DFT-PBEsol predicts that orthorhombic GaScInN₃ (space group Imm2) has a formation energy of -0.6 eV/atom.
DFT-PBEsol predicts that tetragonal Ag₂BiGaS₄ (space group I4̄) has a formation energy of -0.3 eV/atom.
DFT-r2SCAN predicts that monoclinic Ca₃TaO₄ (space group P2/c) has a formation energy of -2.7 eV/atom.
DFT-r2SCAN predicts that hexagonal Ti₂NbC₂Si (space group P6̄m2) has a formation energy of -0.9 eV/atom.
vdW-DF-C09 predicts that cubic Zr₃Ge (space group Pm3̄m) (remark: doubtful: it includes the strain energy of another functional's geometry) has a formation energy of -0.4 eV/atom.
r2SCAN+rVV10 gives orthorhombic NiCo₃ (space group Pmmm) (remark: doubtful: it includes the strain energy of another functional's geometry) a formation energy of 0.0 eV/atom.
r2SCAN+D4 gives BiSeCl (space group P63mc) a formation energy of -0.8 eV/atom.
LAK predicts that trigonal TiTa₂CN₂ (space group P3m1) (remark: doubtful: it includes the strain energy of another functional's geometry) has a formation energy of -0.9 eV/atom.
MACE-MPA-0 (machine-learned potential) gives tetragonal Mg₂YAu₂ (space group I4/mmm) a formation energy of -0.6 eV/atom.
PET-OMat-S (machine-learned potential) predicts that tetragonal iron platinum (space group P4/nmm) has a formation energy of -0.1 eV/atom. In the lab, FePt (P4/mmm) shows a formation enthalpy of -45.9 kJ/mol (give or take 0.02).
DFT-HSE06 gives orthorhombic Rh₂CdPb₃ (space group Fmmm) a formation energy of -0.1 eV/atom.
MACE-MPA-0 (machine-learned potential) gives orthorhombic NbIr₅ (space group Cmmm) a formation energy of -0.3 eV/atom.
DFT-HSE06 predicts that rhombohedral ordered Sn₀.₅Ge₀.₃Si₀.₂ (space group R3m) has a formation energy of 0.2 eV/atom.
BLYP gives HfTi3P2 (space group I4mm) a formation energy of -0.9 eV/atom.
AM05 gives monoclinic In₃GaAl₂Sb₆ (space group Cm) (remark: doubtful: it includes the strain energy of another functional's geometry) a formation energy of -0.1 eV/atom.
r2SCAN+SOC gives orthorhombic In₂Al₂NSb₃ (space group Pmm2) (remark: doubtful: it includes the strain energy of another functional's geometry) a formation energy of -0.1 eV/atom.
DFT (LDA) predicts that MgPbSn2Te4 (space group P2/m) has a formation energy of -0.4 eV/atom.
r2SCAN+D3(BJ)-ATM predicts that rhombohedral calcium silicofluoride (space group R3̄) has a formation energy of -3.8 eV/atom. When CaSiF6 (tetragonal) is measured, the formation enthalpy is -2824 kJ/mol (298.15 K).
DFT-r2SCAN gives rhombohedral Zr₂VIn₃ (space group R3̄m) a formation energy of -0.2 eV/atom.
DFT-PBEsol predicts that tetragonal ZrAuRh (space group I4mm) has a formation energy of -0.7 eV/atom.
SCAN gives Ta3VMo2 (space group P4/mmm) a formation energy of -0.1 eV/atom.
PBEsol+D3(BJ) gives tetragonal Rb₂InBr₅ (space group P4/mmm) a formation energy of -1.6 eV/atom.
SCAN gives hexagonal CaYPd₄Zn₂ (space group P6̄m2) (remark: doubtful: it includes the strain energy of another functional's geometry) a formation energy of -0.8 eV/atom.
PET-OMat-S (machine-learned potential) gives rhombohedral ordered PbS₁.₅Se₀.₂₅Te₀.₂₅ (space group R3m) a formation energy of -0.1 eV/atom.
DFT-r2SCAN gives antifluorite disodium sulfide (space group Fm3̄m) a formation energy of -1.3 eV/atom. In the lab, Na2S (Fm-3m) shows a formation enthalpy of -372 kJ/mol (cubic, 298 K).
DFT-r2SCAN gives monoclinic Ba₅SnS₆ (space group C2/m) a formation energy of -2.1 eV/atom.
DFT-PBEsol predicts that tetragonal Mn₂NiAl₃ (space group P4/mmm) has a formation energy of -0.4 eV/atom.
DFT-PBEsol predicts that orthorhombic HfVB₄ (space group Pmma) (2/2 superlattice) has a formation energy of -0.9 eV/atom.
DFT-HSE06 predicts that ZrPtCu2 (space group Cmcm) (remark: doubtful: it includes the strain energy of another functional's geometry) has a formation energy of -0.5 eV/atom.
DFT-HSE06 predicts that rhombohedral ordered In₀.₅Ga₀.₅As₀.₇₅P₀.₂₅ (space group R3m) has a formation energy of -0.2 eV/atom.
DFT (LDA) gives rhombohedral RbYTe₂ (space group R3̄m) (remark: doubtful: it includes the strain energy of another functional's geometry) a formation energy of -1.4 eV/atom.
PET-OMat-S (machine-learned potential) predicts that Mg2Zn3S4Se (space group Imm2) has a formation energy of -1.0 eV/atom.